Simulation summary

CdCu2SiS4 (space group No. 82)
functional: r²SCAN+rVV10
calculated E_gap: 1.66 eV
expt.: CdCu2SiS4 (orthorhombic, Pmn21): band gap 2.45 eV

Tl15Sr16AuBr32Cl16 (space group Cm)
functional: HSE06
calculated E_gap: 4.29 eV

HgPdO2 (space group P21/c)
functional: DD-r²SCANH with spin-orbit coupling
calculated E_gap: 2.16 eV

Pr8CoV3O16(AsO4)4 (space group Cm)
functional: HSE06
remark: 4f levels left out
calculated E_gap: 2.83 eV

spinel MgV2O4 (space group Fd-3m)
functional: HSE06
calculated E_gap: 2.52 eV

HgK2Te (space group No. 225)
functional: G0W0 with spin-orbit coupling
calculated E_gap: 2.63 eV

MoS2 (space group No. 190)
functional: HSE06
calculated E_gap: 1.68 eV

TaAlBa2O6 (space group No. 164)
functional: HSE06
calculated E_gap: 4.94 eV

Pt5Ni21Hf5Te10 (space group No. 79)
functional: r²SCAN
calculated E_gap: 0.00 eV

MgSeO3 (space group No. 15)
functional: HSE06
calculated E_gap: 5.57 eV

Ga2Be6Cd27S35 (space group No. 1)
functional: r²SCANh
calculated E_gap: 1.27 eV

V12PtMg5O36 (space group No. 12)
functional: HSE06
calculated E_gap: 1.35 eV

AlHf6Ge13O42As (space group No. 1)
functional: HSE06
calculated E_gap: 5.34 eV

ScHgO2 (space group No. 12)
functional: HSE06
calculated E_gap: 1.81 eV

Al2TeO6 (space group No. 62)
functional: DD-r²SCANH with spin-orbit coupling
calculated E_gap: 6.47 eV

PaDyO4 (space group No. 123)
functional: HSE06
remark: 4f levels left out
calculated E_gap: 4.04 eV

WSeS (space group No. 164)
functional: G0W0 with spin-orbit coupling
calculated E_gap: 1.33 eV
expt.: WSeS (P3m1): optical gap 1.89 eV (film, 1 layer, 4 K, reflectance contrast and photoluminescence)

Na17Li3H2(CH3)2(CN2)8 (space group No. 1)
functional: HSE06
calculated E_gap: 4.93 eV

UGdO4 (space group No. 141)
functional: HSE06
calculated E_gap: 2.61 eV

Sn2BaAs2 (space group No. 166)
functional: HSE06
calculated E_gap: 0.00 eV

Zr8ZnN4 (space group No. 87)
functional: HSE06
calculated E_gap: 0.00 eV

SnZnHgCuLi3SiS8 (space group No. 3)
functional: HSE06
calculated E_gap: 2.50 eV

Sr7Si21N32 (space group Pm)
functional: HSE06
calculated E_gap: 3.01 eV

Be5Cu9AgSi5Te20 (space group No. 82)
functional: HSE06
calculated E_gap: 1.42 eV